PBEsol predicts that ordered In₀.₂Al₀.₈P₀.₈As₀.₂ [I4̄] (using the GaAl₄P₄As cell parameters) has an incompressibility of 96 GPa.
r²SCAN gives ZrNbPt₁₂Sb₂ [I4/mmm] an incompressibility of 219 GPa.
r²SCAN gives CdPbCl6 [R-3] an incompressibility of 25 GPa.
PBEsol predicts that Au₇Co [Fm3̄m] (remark: not the ground state) has an incompressibility of 168 GPa.
PET-OMat-S+D3(BJ) (machine-learned potential) predicts that hexabromodisilane (SiBr₃) [R3̄] has an incompressibility of 7 GPa.
SevenNet-0 (machine-learned potential) gives TaRhCoCd [I4̄m2] (remark: doubtful: it relaxed to a cell whose proportions differ from the given one's by over 8%) an incompressibility of 183 GPa.
PBEsol predicts that LiPtSn [F4̄3m] has an incompressibility of 89 GPa.
MACE-MPA-0 (machine-learned potential) predicts that Be4OsGe [F-43m] (on the lattice of Be4FeGe) has an incompressibility of 353 GPa.
Stillinger-Weber (force field) predicts that ordered Cd₀.₂Zn₀.₈S₀.₄Te₀.₆ [Cm] has an incompressibility of 74 GPa.
r²SCAN predicts that ordered Hf₀.₂Ti₀.₈W [P4/mmm] has an incompressibility of 192 GPa.
In experiments on Mg2GeO4 (Pnma), the bulk modulus is 124.6 GPa (powder, synchrotron XRD in a diamond-anvil cell). MACE-MPA-0 (machine-learned potential) gives magnesium orthogermanate (Mg₂GeO₄) [I4̄2d] an incompressibility of 95 GPa.
r²SCAN gives BaCaSbH [P6₃mc] an incompressibility of 28 GPa.
r²SCAN gives ordered In₄PbAs₀.₅P₁.₅ [Pm] an incompressibility of 51 GPa.
SevenNet-l3i5 (machine-learned potential) predicts that Bi₂SO₅ [P1] has an incompressibility of 39 GPa.
PET-OMat-S (machine-learned potential) gives Co₂TiSi₂ [I4/mmm] an incompressibility of 174 GPa.
r²SCAN gives In₂PbC [P6₃/mmc] (using the In₂SnC cell parameters) an incompressibility of 86 GPa.